Calculated properties

Crystal	Symmetry	Case	Theory	Remark	Result	experiment
Cu3Se4	P-3m1	(01-14) surface	r2SCAN+rVV10	perhaps lowered by a distortion	γ_surf 0.2 J m⁻²	-
10H-SiC	P3m1, trigonal	-	r2SCANh	-	V/N 10 A^3/atom	volume 10.34 Å³/atom (diffraction)
Ba3Sc2IrO9	P-3m1, trigonal	-	HSE06	-	V/N 14 A^3/atom	-
Zr2FeNiSb2	I-42d, tetragonal	-	HSE06	-	computed bandgap energy 0.9 eV	-
RbNaMgCl4	P21/c, monoclinic	-	r2SCAN	-	formation enthalpy -2.2 eV/atom	-
Ce2Ta3Nb3S12	P-62m, hexagonal	temperature: 300	r2SCAN	without scattering by spins	r2SCAN-BTE phonon thermal conductivity at room temperature, maximised over all directions 13.77 W m-1 K-1; isotopically pure average lattice thermal conductivity at room temperature (r2SCAN, BTE) 10.48 W m-1 K-1; phononic thermal conductivity κph parallel to the crystallographic a axis at room temperature from the BTE at the r2SCAN level 13.77 W m-1 K-1; r2SCAN lattice thermal conductivity κL in the b direction at room temperature from the phonon Boltzmann equation 13.77 W m-1 K-1; κph ∥ c (300 K, BTE, r2SCAN) 3.51 W m-1 K-1	-
MgNi3O4	Pm-3m, cubic	-	r2SCAN+U	-	magnetic moment 0.0 Bohr magnetons per atom	-
ZnHf2S4	P-3m1, trigonal	-	r2SCAN	-	crystal density 6.35 g cm⁻³; formation energy ΔEcp relative to the most competing phases 148 meV atom⁻¹; cohesive energy per atom 5.11 eV/atom; DOS(EF) 0.42 per eV per atom	-
Sc2NSe	P63/mmc, hexagonal	-	r2SCAN	-	crystal density 4.94 g cm⁻³; formation energy ΔEcp relative to the most competing phases 82 meV atom⁻¹; cohesive energy per atom 5.76 eV/atom; DOS(EF) 0.47 per eV per atom	-
kyanite (Al2SiO5)	-	-	r2SCAN	-	V/N 9 A^3/atom	volume 9.19 Å³/atom (diffraction)
ordered BeSe0.5S0.5	I-42d, tetragonal	-	DD-RSH-CAM with spin-orbit coupling	-	computed DD-RSH-CAM direct–fundamental gap difference Eg,dir − Eg 0.00 eV	-
Zn2SnSiP4	I-4, tetragonal	temperature: 300	Boltzmann equation in r2SCAN	-	Tr(κL)/3 (r2SCAN, T = 300 K) 27.3 W m-1 K-1; worst-direction phonon thermal conductivity kph at room temperature (Boltzmann transport, r2SCAN) 25.14 W m-1 K-1; lattice thermal conductivity anisotropy ratio κ_max/κ_min at room temperature (BTE, r2SCAN) 1.13; average frequency-normalised phonon linewidth at room temperature (Boltzmann transport, r2SCAN) 0.84 %; coherence fraction κC/(κP + κC) at room temperature from r2SCAN BTE calculations 0.29 %	-
NaCu2SiS2F3	P-4	-	HSE06	-	computed bandgap energy 2.1 eV	-
TlCuHfTe3	Pnma, orthorhombic	-	r2SCAN+rVV10	-	G 17 GPa; modulus of elasticity 43 GPa	-
β-brass (CuZn)	Pm-3m, cubic	-	first-order quasi-harmonic phonons in HSE06 (with r2SCAN's k-mesh correction)	-	fraction of the positive contribution to thermal expansion canceled by modes with negative Grüneisen parameters at room temperature (HSE06) 0.00 %	-
Mg2GaNbO6	R3, rhombohedral	temperature: 300	Boltzmann equation in r2SCAN	-	Tr(κL)/3 (r2SCAN, T = 300 K) 4.6 W m-1 K-1; worst-direction phonon thermal conductivity kph at room temperature (Boltzmann transport, r2SCAN) 4.39 W m-1 K-1; lattice thermal conductivity anisotropy ratio κ_max/κ_min at room temperature (BTE, r2SCAN) 1.08; average frequency-normalised phonon linewidth at room temperature (Boltzmann transport, r2SCAN) 3.10 %; coherence fraction κC/(κP + κC) at room temperature from r2SCAN BTE calculations 12.00 %	-